Computed values

formula	symmetry	functional	result	lab value
Ca4Bi2O	I4/mmm	DFT-r2SCAN	density 5.33 g/cm³; energy above competing phases -73 meV/atom; cohesive energy 3.98 eV/atom	-
ScLaSe3	Cmcm	r2SCANh	theoretical band gap 1.00 eV	-
PtRb2I2Cl4	I4/mmm	DD-r2SCANH with spin-orbit coupling	excess of the least direct gap over the band gap by DD-r2SCANH 0.31 eV	-
nickel niobate	P42/mnm	r2SCAN+U	spin polarisation of a current along its best direction 0.0 %; largest altermagnetic splitting 0.00 eV; mean altermagnetic splitting 0.000 eV; lead of the best altermagnetic order over the best other -4.4 meV per magnetic atom	-
copper aluminum sulfide	P21/c	DFT-r2SCAN	theoretical least direct gap 1.12 eV	CuAlS2 (I-42d): band gap = 3.5 eV (optical absorption and thermoreflectance)
cesium tetrafluoroaurate	I4/mcm	a learned potential, harmonic, on a structure that the potential relaxed and DFT didn't	lowest optical phonon at Γ (negative if imaginary) by a learned potential -23 cm⁻¹; highest phonon at Γ without the LO shift by a learned potential 609 cm⁻¹; lowest phonon among the waves that double the cell (negative if imaginary) by a learned potential -24 cm⁻¹; most imaginary phonon (negative, or 0 if there is none) by a learned potential -24 cm⁻¹; top of the phonon spectrum by a learned potential 654 cm⁻¹	-
Zn3H2Cl4	C2	DFT-HSE06	theoretical least direct gap 5.65 eV	-
VNaO2	Pnma	r2SCAN+U	density 3.55 g/cm³; energy above competing phases 145 meV/atom	-